Computed values

HSE06 gives ZrVC [P2_1/m, no. 11] a cell volume per atom of 14.1 A^3/atom.

PBEsol predicts that SrScAl2 [Amm2, no. 38] (remark: without LO-TO splitting) has an ω_max(Γ) of 334 cm^-1.

SevenNet-0 (machine-learned potential) gives PtPd2 [P-3m1, no. 164] ((0001) in-plane biaxial strain of +3%, no out-of-plane cell relaxation) (remark: without LO-TO splitting) an ω_max(Γ) of 128 cm^-1.

vdW-DF3-opt1 predicts that YAlSn [P-6m2, no. 187] has a density of states N(E) averaged over approximately EF ± 0.2 eV of 0.203 states/eV per atom and an average Fermi velocity of 4.431 10⁵ m/s.

M06-SX gives CdZn3Se2Te2 [P3m1] a calculated direct gap Eg,dir of 0.934 eV.

r2SCAN gives InGa3NSb3 [Cm, no. 8] a density ρ of 6.309 g/cc, an average distance from each atom to its closest neighbor of 2.357 Å, an a of 5.829 Å, a unit-cell parameter b of 5.708 Å, a c lattice constant of 11.43 Å and a conventional-cell β of 103.3 deg.

MACE-MPA-0 (machine-learned potential) predicts that Sc2WC2 [C2/c, no. 15] has an E_f of -0.54 eV per atom.

PBEsol gives Li2LaBiSe2S2 [P2/m] (remark: doubtful: the cell and its end members may not have kept one structure) an enthalpy of mixing ΔH_mix from the P2/m end members Li2LaBiSe4 and Li2LaBiS4 of 20.46 meV atom⁻¹.

PBEsol gives RbBaSbCl6 [P312] an elastic stiffness c13 of 7.96 GPa, an elastic stiffness c33 of 8.70 GPa, an elastic stiffness c44 of 4.97 GPa, a Poisson's ratio (Hill) of 0.334, a longitudinal wave velocity of the polycrystalline aggregate of 2.427 km/s and a transverse sound velocity vt of the polycrystalline aggregate of 1.211 km/s.

HSE06 predicts that double perovskite LiLa2NbO6 has an a of 5.602 Å, a unit-cell parameter b of 5.797 Å, a c lattice constant of 9.682 Å, a density ρ of 6.106 g/cc, an average distance from each atom to its closest neighbor of 2.076 Å and a conventional-cell β of 125.0 deg. Experiment gives LiLa2NbO6 (P21/c) a = 5.616, b = 5.767 Å (293 K, neutron powder diffraction, on the paper's own axes).

PBEsol predicts that GeSb2Se2Te2 [R-3m, no. 166] (remark: without LO-TO splitting) has an ω_max(Γ) of 175 cm^-1.

PBEsol gives CaMgS2O8 [P-3m1, no. 164] an elastic stiffness c33 of 104.8 GPa, an elastic stiffness c44 of 39.75 GPa, a Poisson's ratio (Hill) of 0.288, a longitudinal wave velocity of the polycrystalline aggregate of 6.774 km/s, a transverse sound velocity vt of the polycrystalline aggregate of 3.694 km/s and a Debye temperature derived from elastic moduli of 531.2 K.

r2SCAN gives Rb2AuAs [Cmcm, no. 63] (keeping the Cs2AuAs lattice) a wavenumber of the lowest-lying optical phonon at the Brillouin zone centre (negative if imaginary) of 31.54 cm^-1.

v2-sregTM gives Hf2MoPt [Fm-3m] a density of states N(E) averaged over approximately EF ± 0.2 eV of 0.345 states/eV per atom and an average Fermi velocity of 4.243 10⁵ m/s.

PBEsol predicts that HfTaNi2Ge4 [P4mm, no. 99] has a density of states N(E) averaged over approximately EF ± 0.2 eV of 0.762 states/eV per atom.

MACE-MPA-0 (machine-learned potential) predicts that Ca2CdTeO6 [Fm-3m, no. 225] has a wavenumber of the lowest-lying optical phonon at the Brillouin zone centre (negative if imaginary) of -237.5 cm^-1.